Simulation summary

rhombohedral Sb in R-3m, +2% biaxial strain in the (0001) plane | GGA-PBEsol | εzz (z normal to the (0001) plane) -2.099 %
CdGeAs2 in Pmm2, No. 25 | GGA-PBEsol | DOS within ~0.4 eV of EF 0.231 states/eV per atom | energy relative to the ordered I-42d structure 62.70 meV/atom
Sc2YAlO6 in R3 | RPBE | atomic volume 12.0 Å³/atom
Hf2ZrSe6 in P-31m, at 1.5 GPa | PET-MAD-S 1.6+D3(BJ) (machine-learned potential) (remark: without LO-TO splitting) | highest Γ-point phonon frequency 241 1/cm
BiSbTe3, sheet, +2.4% biaxial strain in its plane | PBEsol+D3(BJ) | theoretical smallest direct gap 0.996 eV
ordered WSe1.75Te0.25 in Cm, No. 8, +1.6% uniaxial strain parallel to [010] | GFN1-xTB (tight binding) (remark: doubtful) | electron band mass 0.63 m_0
zinc-blende CuCl | GGA-PBE | speed of sound (shear waves, polycrystal) 1.592 km s⁻¹ | ΘD (elastic) 197.3 K [experimental value: transverse speed of sound = 1.456 km/s (zincblende, Hill average from single-crystal stiffnesses, ultrasonic pulse), Debye temperature = 179 K]
Bi2S3, sheet, on the lattice of Bi2Se3 | PBEsol+D3(BJ) | E_vac − E_CBM 5.62 eV
BaSrZrNbO6 in P4mm, No. 99, +2.4% isotropic strain within the (100) plane | GGA-PBE | c lattice constant 8.512 Å | mass density 5.660 g cm⁻³ | mean nearest-neighbor separation 2.244 Å | distance from strontium to the closest atom in its first coordination shell 2.898 Å | εzz (z normal to the (100) plane) -1.223 %
LiBiBr4, sheet, -0.5% biaxial strain in its plane | HSE | theoretical smallest direct gap 3.587 eV
Li2AgAlN2 in Pmn2_1, No. 31, under an applied pressure of 3 GPa | GGA-PBE | orientationally averaged effective hole mass (harmonic average) 1.670 m_0
Ti3C2Ge in P63/mmc, -1.5% biaxial strain in the (0001) plane | MACE-MPA-0 (machine-learned potential) | lowest zone-centre optic mode frequency (negative when imaginary) 80.18 1/cm
Ag3Cu3SnGe in Pmm2 | GGA-PBEsol | mass density 9.476 g cm⁻³ | mean nearest-neighbor separation 2.677 Å | lattice parameter along the a axis 4.391 Å | unit-cell edge length b 5.877 Å | c lattice constant 4.791 Å | mean distance d_avg of the 12 nearest atoms from the Ge site 2.741 Å
FeNi2O4 in Fd-3m | SevenNet-l3i5 (machine-learned potential) | atomic volume 10.4 Å³/atom
Eu2Co12P7 in P-6, No. 174 | PBE+U | E_form -0.66 eV per atom
ordered Ge0.5Si2.5N4 in Pm, No. 6, -1% isotropic strain within the (001) plane | HSE06@PBE | theoretical band gap 5.72 eV